Calculated properties

MoReC2Se2 [P2/m]; SevenNet-l3i5 (machine-learned potential); E_f 0.5 eV/atom
MgZnO2 [R-3m], +2.4% biaxial strain in the (0001) plane; rigid-ion Morse (force field); energy relative to the unstrained structure 11.59 meV/atom; mean in-plane normal stress in the tension-positive convention 8.000 GPa
α-zinc aluminum sulfide, uniaxial strain ∥ [110]: +1.6%, transverse dimensions constant; PET-OMat-S (machine-learned potential); energy relative to the unstrained structure 2.197 meV/atom; σ_uniaxial (tensile > 0) 2.387 GPa
ZrPtS2Se2, freestanding sheet, under an in-plane biaxial strain of +0.75%; r²SCAN; lowest optical phonon frequency at Γ (imaginary shown as negative) 65.47 cm^-1
HfZr2GeO8 [Imm2]; PBE+U; computed smallest direct gap 1.961 eV
ordered W0.5Mo0.5O3 [P4/mmm]; GGA-PBE (remark: doubtful); electronic density of states near the Fermi level (within about 0.2 eV) 0.084 states/eV per atom
beta-Sn [I41/amd]; GGA-PBEsol; mean atomic volume 27 Å3/atom; vs expt.: volume = 27.05 Å³/atom (diffraction)
AlB2-type holmium diboride, ε_biax = +1% in the (0001) plane; GGA-PBE; Fermi-surface average of vF 2.675 10⁵ m/s; largest single-site spin moment (m_max) 3.783 μ_B; energy relative to the unstrained structure 2.655 meV/atom; mean in-plane normal stress in the tension-positive convention 3.568 GPa
VSnSe4 [P-3m1], ferromagnetic configuration; PBE+D3(BJ); electronic density of states near the Fermi level (within about 0.4 eV) 0.503 states/eV per atom; electron spin polarization in an energy window around EF 66.58 %; largest single-site spin moment (m_max) 1.328 μ_B
Ti4NiCu3Al4 [Pm], ε_biax = +1.5% in the (001) plane; PET-OMat-S (machine-learned potential); energy relative to the unstrained structure 4.871 meV/atom; mean in-plane normal stress in the tension-positive convention 3.487 GPa
KBiHf2O6 [Pmm2], uniaxial strain ε = +1.5% along [010]; r²SCAN; energy relative to the unstrained structure 1.962 meV/atom; σ_uniaxial (tensile > 0) 3.152 GPa
ordered Ge0.2Si0.8C [Cm]; GGA-PBEsol; computed smallest direct gap 1.915 eV